Compound & Symmetry & System & measured & Method & Remark & Result \\
\hline
Ga$_3$InP$_2$Sb$_2$ & P$\bar{4}$m2, no. 115 & point defect Ge$_{Ga}$ (next to 4 Sb), site fraction 1/12 & - & DFT-HSE06 & - & computed largest gap near E$_F$ 0.496 eV; computed highest occupied to lowest unoccupied eigenvalue gap 0.000 eV \\
ZnHgSTe & P6$_3$mc, no. 186 & point defect As$_{Te}$, site fraction 1/8 & - & DFT-HSE06 & - & computed largest gap near E$_F$ 0.506 eV; computed highest occupied to lowest unoccupied eigenvalue gap 0.000 eV \\
Ba$_2$GeP$_2$ & P2$_1$/c, no. 14 & point defect Sb$_{Ge}$, site fraction 1/8 & - & DFT-r2SCAN & - & computed largest gap near E$_F$ 0.404 eV; computed highest occupied to lowest unoccupied eigenvalue gap 0.000 eV \\
Al$_2$CoS$_4$ & I4$_1$/amd, no. 141 & - & - & DFT-HSE06 & not the ground state & computed largest gap near E$_F$ 2.232 eV; computed highest occupied to lowest unoccupied eigenvalue gap 2.232 eV; largest on-site spin moment 2.566 μB \\
Al$_2$Ag$_2$STe$_3$ & C2, no. 5 & point defect O$_{S}$, site fraction 1/4 & - & r²SCAN+D3(BJ) & - & computed largest gap near E$_F$ 1.757 eV; computed highest occupied to lowest unoccupied eigenvalue gap 1.757 eV \\
GaInS$_3$ & P6$_1$, no. 169 & - & band gap = 2.73 eV (imaging spectroscopic ellipsometry) & MS2 & - & computed largest gap near E$_F$ 2.632 eV; computed highest occupied to lowest unoccupied eigenvalue gap 2.632 eV \\
VZrF$_6$ & I4/mmm, no. 139 & point defect v$_{Zr}^{0}$, simulation box of 32 atoms & - & DFT-PBEsol & doubtful: the moment doesn't fit the electron count, so bands are partly filled on this k-mesh & computed largest gap near E$_F$ 2.969 eV; computed highest occupied to lowest unoccupied eigenvalue gap 0.000 eV \\
2H-SnS2 & P-3m1 & B substituting for Sn, 1 in 9 & undoped SnS2 (CdI2 type, P-3m1): band gap = 2.22 eV (single crystal, 300 K, indirect, allowed transitions, optical absorption) & HSE06+D3(BJ) & - & computed largest gap near E$_F$ 1.279 eV; computed highest occupied to lowest unoccupied eigenvalue gap 0.370 eV; net magnetic moment of the simulation cell (spin only) 1 μB; largest on-site spin moment 0.237 μB \\
Mg2SiO4 & Cmc21 & - & Mg2SiO4 (forsterite, Pnma): optical gap = 7.5 eV (single crystal, onset of absorption, possibly excitonic, band gap may be higher, optical transmission) & r²SCAN0 & - & computed largest gap near E$_F$ 8.127 eV; computed highest occupied to lowest unoccupied eigenvalue gap 8.127 eV \\
LaPbSbO6 & P312 & - & - & AM05 & - & computed largest gap near E$_F$ 2.260 eV; computed highest occupied to lowest unoccupied eigenvalue gap 2.260 eV \\
Zn$_5$HgS$_4$Te$_2$ & R3, no. 146 & point defect Sb$_{S}$ (site 1 of 2), site fraction 1/8 & - & DFT-r2SCAN & - & computed largest gap near E$_F$ 0.639 eV; computed highest occupied to lowest unoccupied eigenvalue gap 0.000 eV \\
InAs (indium arsenide) & - & - & band gap = 0.36 eV & PBE0-1/3 & - & computed largest gap near E$_F$ 1.555 eV; computed highest occupied to lowest unoccupied eigenvalue gap 1.555 eV \\
FeCrSi & F$\bar{4}$3m, no. 216 & - & - & DFT-HSE06 & - & computed largest gap near E$_F$ 0.768 eV; computed highest occupied to lowest unoccupied eigenvalue gap 0.768 eV \\
SnMg$_4$SiO$_8$ & C2/m, no. 12 & point defect Si$_{Mg}^{0}$ (4-fold site), simulation box of 28 atoms & - & SCAN & - & computed largest gap near E$_F$ 1.872 eV; computed highest occupied to lowest unoccupied eigenvalue gap 1.046 eV \\
InSb$_5$Se$_4$Te$_5$ & - & point defect In$_{Te}^{0}$ (site 3 of 5) in a sheet, simulation box of 30 atoms & - & DFT-r2SCAN & - & computed largest gap near E$_F$ 0.213 eV; computed highest occupied to lowest unoccupied eigenvalue gap 0.000 eV \\
GaCuSi$_2$O$_6$ & R3, no. 146 & - & - & DFT-HSE06 & doubtful & computed largest gap near E$_F$ 2.432 eV \\
perovskite GaYO$_3$ & Pnma, no. 62 & point defect Hf$_{Y}$, doped with 12.5% hafnium & - & DFT-HSE06 & - & computed largest gap near E$_F$ 5.335 eV; computed highest occupied to lowest unoccupied eigenvalue gap 0.000 eV \\
β-Y2Si2O7 & C2/m & Rh substituting for Y, 1 in 6 & - & DFT-HSE06 & - & computed largest gap near E$_F$ 4.181 eV; computed highest occupied to lowest unoccupied eigenvalue gap 4.181 eV \\
Zn$_4$HgSe$_2$Te$_3$ & Cm, no. 8 & - & - & DFT-HSE06 & - & computed largest gap near E$_F$ 0.636 eV; computed highest occupied to lowest unoccupied eigenvalue gap 0.636 eV \\
SnScMgN$_3$ & Cc, no. 9 & - & - & DFT-HSE06 & - & computed largest gap near E$_F$ 3.408 eV; computed highest occupied to lowest unoccupied eigenvalue gap 3.408 eV \\
Al$_2$CaS$_2$Se$_2$ & Cccm, no. 66 & - & - & DD-PBE0 & - & computed largest gap near E$_F$ 4.709 eV; computed highest occupied to lowest unoccupied eigenvalue gap 4.709 eV \\
chalcopyrite CuBS$_2$ & - & point defect As$_{Cu}$, doped with 6.25% arsenic & undoped CuBS2 (I-42d): band gap = 3.61 eV (powder, UV-Vis diffuse reflectance) & DFT-HSE06 & - & computed largest gap near E$_F$ 1.762 eV; computed highest occupied to lowest unoccupied eigenvalue gap 1.762 eV \\
In$_2$Si$_2$O$_7$ (indium disilicate) & C2/m, no. 12 & point defect Te$_{In}$, site fraction 1/10 & - & BLYP & doubtful: a missing or small moment may come from starting with too little spin, or none & computed largest gap near E$_F$ 2.410 eV; computed highest occupied to lowest unoccupied eigenvalue gap 0.000 eV \\
ZrHf$_2$N$_4$ & Cmcm, no. 63 & - & - & DFT-HSE06 & - & computed largest gap near E$_F$ 0.718 eV; computed highest occupied to lowest unoccupied eigenvalue gap 0.718 eV \\
CdS (cadmium sulfide) & P1, no. 1 & - & CdS (phase not stated): band gap = 2.4 eV (bulk macrocrystals) & HISS & - & computed largest gap near E$_F$ 2.675 eV; computed highest occupied to lowest unoccupied eigenvalue gap 2.675 eV \\
ZrS$_3$ (zirconium trisulfide) & P2$_1$/m, no. 11 & point defect I$_{S}$ (site 2 of 3), site fraction 1/24 & undoped ZrS3 (monoclinic, P21/m): optical gap = 2.17 eV (single crystal, optical transmission) & HSE06+D3(BJ) & doubtful: a missing or small moment may come from starting with too little spin, or none & computed largest gap near E$_F$ 0.347 eV; computed highest occupied to lowest unoccupied eigenvalue gap 0.000 eV; net magnetic moment of the simulation cell (spin only) 0.000 μB; largest on-site spin moment 0.000 μB \\
ilmenite-type LiNbO3 & R-3 & Pd substituting for Li, 1 in 8 & undoped LiNbO3 (R3c): optical gap = 3.78 eV (single crystal, indirect, non-reduced crystal, optical absorption) & DFT-PBEsol & doubtful & computed largest gap near E$_F$ 0.944 eV \\
VO$_3$ & C2/m, no. 12 & point defect N$_{O}$ (site 4 of 6), site fraction 1/24 & - & HSE06+D3(BJ) & doubtful & computed largest gap near E$_F$ 1.112 eV \\
CaSn4Se5 & Immm & - & - & DFT-HSE06 & doubtful: the k-points may have missed a band edge, or a crossing of bands & computed largest gap near E$_F$ 0.548 eV; computed highest occupied to lowest unoccupied eigenvalue gap 0.548 eV \\
CuThKS$_3$ & Cmcm, no. 63 & - & optical gap = 2.95 eV (at an unstated temperature, by optical spectroscopy) & DFT-HSE06 & - & computed largest gap near E$_F$ 2.948 eV; computed highest occupied to lowest unoccupied eigenvalue gap 2.948 eV \\
Na$_2$HSI & P$\bar{1}$, no. 2 & point defect Bi$_{S}$, site fraction 1/6 & - & DFT-r2SCAN & - & computed largest gap near E$_F$ 1.077 eV; computed highest occupied to lowest unoccupied eigenvalue gap 0.331 eV \\
SnSi$_3$ & P1, no. 1 & - & - & DFT-PBEsol & - & computed largest gap near E$_F$ 0.240 eV; computed highest occupied to lowest unoccupied eigenvalue gap 0.240 eV \\